Measurements on IrTi3 (Pm-3n) find a volume of 15.71 Å³/atom (diffraction). When A15 IrTi3 is calculated with revPBE, the V/N is 16 Å^3/atom.
As measured, CrPbO4 (P21/c) has a volume of 14.67 Å³/atom (diffraction). We ran r²SCAN0 on monoclinic CrPbO4 and found that its V/N is 15 Å^3/atom.
Measurements on CaSiN2 (Pbca) find a volume of 12.11 Å³/atom (150 K, diffraction). When CaSiN2 in Pbca is calculated with BLYP, the V/N is 13 Å^3/atom.
In experiments on CrBaO4 (Pnma), the volume is 15.38 Å³/atom (diffraction). When orthorhombic CrBaO4 in Pnma is calculated with SCAN, the V/N is 15 Å^3/atom.